Calculated properties

compound; symmetry; case; experimental value; functional; remark; computed bandgap [eV]
Au1 Li3 S2; Ibam, #72; -; -; G0W0 with spin-orbit coupling; -; 3.11
Ca1 Mg2 P2; P3̄m1, #164; -; -; an optimally tuned hybrid; -; 2.36
Ca1 Ge1 O5 Ti1; Cc, #9; -; -; HSE06; -; 4.74
S1 Se1 Sn1; P2/m, #10; -; S1 Se1 Sn1 (alloy, P-3m1): band gap = 1.59 eV (nanostructure, diffuse reflectance); HSE06; -; 1.48
Al8 B12 Ca3; P4/mmm, #123; -; -; PBEsol; -; 0.00
In1 O8 Ta2 Tb1; P2, #3; -; -; HSE06; 4f levels left out; 5.26
CaCN₃H₃; P6̄, #174; -; -; HSE06; -; 4.66
Fe1 H6 Sr2; Fm3̄m, #225; -; -; HSE06; -; 3.75
O2 Rb3 S2 V1; Fmm2, #42; -; -; HSE06; -; 3.26
Ba5 Hf3 O15 Sb2; C2/m, #12; -; -; HSE06; -; 3.30
Li3 O6 Sb1 Zn2; C2/m, #12; -; -; HSE06; -; 4.53
Cl1 Tl1; Cmcm, #63; -; Cl1 Tl1 (Pm-3m): band gap = 3.2 eV (single crystal, luminescence excitation spectra); HSE06; -; 3.10
Br2 Cd1 Cl4 Cs2 Tl1; P4/mmm, #123; spin polarization neglected; -; r2SCAN+rVV10; -; 0.00
As1 Bi1 Cs2 Sr2; P4mm, #99; -; -; DD-RSH-CAM with spin-orbit coupling; -; 1.55
F1 Li1 O3 S1; C2/m, #12; -; -; HSE06; -; 8.18
Cs2TlSbI6; R-3; -; -; HSE06; -; 1.53
Be1 F4 O4 P2; C2/c, #15; -; -; HSE06; -; 8.32
W(PO4)N; Cmc21; -; -; r²SCAN; -; 1.93
Cs1 F6 Nb1; R3̄, #148; -; -; HSE06; -; 7.67
As1 Hg1 K1; P4/nmm, #129; -; As1 Hg1 K1 (P63/mmc): band gap = 0.14 eV (single crystal, thermal activation fit of resistivity); HSE06; -; 0.00
O6 Th1 Ti2; C2/c, #15; -; -; HSE06; -; 4.91
Cu1 Ga1 Li2 Sb2; P4̄m2, #115; -; -; HSE06; -; 0.00
Cl3 K2 Tl1; C2/m, #12; -; -; r2SCAN+rVV10; -; 4.07
SrICl; Pnma; -; -; r²SCAN; -; 4.33